Computed values

Task: estimate the r2SCAN+rVV10 result for TlTeH in #2 (remark: doubtful: it relaxed to a cell whose proportions differ from the given one's by over 8%; without LO-TO splitting).
Answer: highest optical phonon frequency at Γ 4335 cm^-1

Task: estimate the MACE-MPA-0 (machine-learned potential) result for Hg$_2$Zn$_2$SSe$_3$ in #160 (remark: without LO-TO splitting).
Answer: highest optical phonon frequency at Γ 260 cm^-1

Q: What does DFT-PBEsol give for Hf2GaN in P63/mmc (+0.5% uniaxial strain along [1-100]) (remark: without LO-TO splitting)?
A: The highest optical phonon frequency at Γ is 550 cm^-1.

Q: What does DFT (r2SCAN) give for MnCo in #221 ((110) plane strained biaxially by +1.2%) (remark: without LO-TO splitting)?
A: The highest optical phonon frequency at Γ is 280 cm^-1.

Q: What does DFT (r2SCAN) give for Ni3C in R-3c (+2% uniaxial strain along [11-20]) (remark: without LO-TO splitting)?
A: The highest optical phonon frequency at Γ is 689 cm^-1.

Q: What does DFT (r2SCAN) give for CsKRb$_2$Te$_2$ in #164 (remark: without LO-TO splitting)?
A: The highest optical phonon frequency at Γ is 108 cm^-1.

Q: What does hybrid DFT (HSE06) give for ZrNbAl$_4$ in #216 (remark: without LO-TO splitting)?
A: The highest optical phonon frequency at Γ is 520 cm^-1.

Task: estimate the DFT-PBEsol result for Mg$_3$AlGaSe$_6$ in #160 (remark: without LO-TO splitting).
Answer: highest optical phonon frequency at Γ 354 cm^-1

Q: What does SevenNet-0 (machine-learned potential) give for Sr$_5$CaAg$_4$Zn$_2$ in #12 (external pressure of 4 GPa) (remark: without LO-TO splitting)?
A: The highest optical phonon frequency at Γ is 154 cm^-1.

Task: estimate the r2SCAN+D3(BJ) result for TeBiI in #156 (remark: without LO-TO splitting).
Answer: highest optical phonon frequency at Γ 153 cm^-1
Measurements on it find a highest zone-centre phonon of 150 cm⁻¹ (trigonal layered ambient-pressure phase, single crystal, polarised Raman spectroscopy).

Q: What does HSEsol give for CrNi$_3$ in #221 (at the lattice parameters of CrIr$_3$) (remark: doubtful: the cells may be in different spin or electronic states, so their differences needn't come from the stated change; without LO-TO splitting)?
A: The highest optical phonon frequency at Γ is 228 cm^-1.

Q: What does SevenNet-l3i5 (machine-learned potential) give for Rb$_2$PdF$_5$ in #123 ((100) plane strained biaxially by -2.4%) (remark: without LO-TO splitting)?
A: The highest optical phonon frequency at Γ is 470 cm^-1.